Computed values

| Compound | Symmetry | System | Theory | Remark | ω_max(Γ) [1/cm] | measured |
|---|---|---|---|---|---|---|
| Zn2GeTe4 | #82 | - | HSE06 | without LO-TO splitting | 244 | - |
| Ti2FeH2 | I4/mmm | - | HSE06 | without LO-TO splitting | 1323 | - |
| YLu2F3Br6 | #12 | [001] axis strained uniaxially by +0.5% | PET-OMAD-S+D3(BJ) (machine-learned potential) | without LO-TO splitting | 481 | - |
| cubic ZrC | - | [111] axis strained uniaxially by -2% | CHGNet 0.3.0 (machine-learned potential) | without LO-TO splitting | 281 | unstrained ZrC (Fm-3m): zone-centre TO phonon 13 THz (zone-centre optical mode, TO and LO not distinguished) |
| AgCu2PS4 | #31 | - | r2SCAN | without LO-TO splitting | 501 | - |
| YbHgSn | #186 | under biaxial strain of +2% in the (0001) plane, other dimensions fixed | MACE-MPA-0 (machine-learned potential) | without LO-TO splitting | 117 | - |
| ordered KCd0.5Zn0.5F3 | #225 | - | PBEsol | without LO-TO splitting | 517 | - |
| Cu2SnS3 | #44 | +2% (001) biaxial strain | MACE-MPA-0 (machine-learned potential) | without LO-TO splitting | 319 | - |
| pseudocubic Si3P4 | P-43m | - | r2SCAN | without LO-TO splitting | 517 | Si3P4 (P-43m): highest zone-centre phonon 494 cm⁻¹ (nanostructure, infrared absorption) |
| ordered Cd0.5Mg0.5S | #31 | [001] axis strained uniaxially by -1.2% | r2SCAN | without LO-TO splitting | 352 | - |
| Ti2S | #194 | - | PET-OMAD-S (machine-learned potential) | without LO-TO splitting | 369 | - |
| ordered Mg0.5Cd0.5Al2O4 | #216 | - | PBEsol | without LO-TO splitting | 803 | - |
| MgLaLuSiO6 | #146 | - | r2SCAN | without LO-TO splitting | 764 | - |
| CoIrGe2 | Pmn21 | -1% uniaxial strain along [010] | PBEsol | without LO-TO splitting | 287 | - |
| MoPt2-type WPt2 | - | at p = 4 GPa | rev-vdW-DF2 | without LO-TO splitting | 194 | - |
| Fe5Ni | #123 | - | PBEsol | not the ground state; without LO-TO splitting | 336 | - |
| Sc3Ir2Ag | #65 | - | PBEsol | without LO-TO splitting | 265 | - |
| beta-PbO2 | #136 | +1.5% (110) biaxial strain | PBEsol | without LO-TO splitting | 592 | unstrained PbO2 (P42/mnm): highest zone-centre phonon 653 cm⁻¹ (Raman) |
| tetragonal KNbO3 | - | [001] axis strained uniaxially by -3% | r2SCAN | without LO-TO splitting | 564 | unstrained KNbO3 (orthorhombic perovskite, Amm2): highest zone-centre phonon 600 cm⁻¹ (ceramic, 300 K, Raman) |
| chalcopyrite AgInSe2 | - | - | r2SCAN | without LO-TO splitting | 207 | highest zone-centre phonon 219 cm⁻¹ (single crystal, polarised far-infrared reflectivity at room temperature) |
| BNbO4 | #82 | fixed BVO4 cell | HSEsol | without LO-TO splitting | 1095 | - |
| herzenbergite (SnS) | - | +1.5% (001) biaxial strain | MACE-MPA-0 (machine-learned potential) | without LO-TO splitting | 283 | - |
| Pt2AgGa | #139 | - | HSE06 | without LO-TO splitting | 205 | - |
| CdSbP | #5 | - | LDA | without LO-TO splitting | 423 | - |